Q: What does PBEsol+D3 give for delafossite CuInO2 (R-3m) (+0.8% biaxial strain in the (11-20) plane)?
A: The cell volume per atom is 13.8 Å3/atom.
In the lab, unstrained CuInO2 (R-3m) shows a volume of 13.60 Å³/atom (diffraction).

Task: estimate the DFT (r2SCAN) result for ReMo (No. 221) (at 16 GPa).
Answer: cell volume per atom 14.5 Å3/atom

Task: estimate the DFT (PBE) result for Pd5PtFe6 (No. 123).
Answer: cell volume per atom 13.8 Å3/atom

Task: estimate the DFT (r2SCAN) result for rock-salt LiBr (Fm-3m).
Answer: cell volume per atom 20.6 Å3/atom
When it is measured, the volume is 20.81 Å³/atom (diffraction).

Q: What does DFT-LDA give for ordered Ga0.5Al0.5Sb (No. 8) (+1.6% biaxial strain in the (001) plane)?
A: The cell volume per atom is 28.8 Å3/atom.

Task: estimate the DFT (PBEsol) result for InGa2Sb2Bi (No. 156).
Answer: cell volume per atom 31.6 Å3/atom

Q: What does PET-MAD-S 1.6 (machine-learned potential) give for ordered InTe0.5S0.5 (No. 69) (-0.8% uniaxial strain along [001])?
A: The cell volume per atom is 29.8 Å3/atom.

Q: What does PET-OMat-S (machine-learned potential) give for TiZr2HfO8 (No. 82) (+2% uniaxial strain along [001])?
A: The cell volume per atom is 11.4 Å3/atom.

Q: What does DFT (PBE) give for AlGa2Sc3N6 (No. 156)?
A: The cell volume per atom is 13.0 Å3/atom.

Task: estimate the DFT (PBE) result for PbGeP2 (No. 122).
Answer: cell volume per atom 24.9 Å3/atom

Q: What does DFT-LDA give for SnZnO2 (No. 99) (at 4 GPa)?
A: The cell volume per atom is 14.1 Å3/atom.

Q: What does WC give for SrTl (Pm-3m)?
A: The cell volume per atom is 33.1 Å3/atom.
As measured, it has a volume of 32.92 Å³/atom (diffraction).

Task: estimate the SevenNet-0 (machine-learned potential) result for PbBaGe2O6 (No. 123).
Answer: cell volume per atom 12.3 Å3/atom

Task: estimate the PBE+D3(BJ) result for tungsten(IV) sulfide (No. 194) (-2% biaxial strain in the (0001) plane).
Answer: cell volume per atom 16.8 Å3/atom
Measurements on unstrained WS2 (P63/mmc) find a volume of 17.68 Å³/atom (diffraction).

Task: estimate the CHGNet 0.3.0 (machine-learned potential) result for W2O3S3 (Cmmm).
Answer: cell volume per atom 20.1 Å3/atom

Task: estimate the DFT (PBE) result for SnZnCTe (No. 24) (+2% biaxial strain in the (001) plane).
Answer: cell volume per atom 22.9 Å3/atom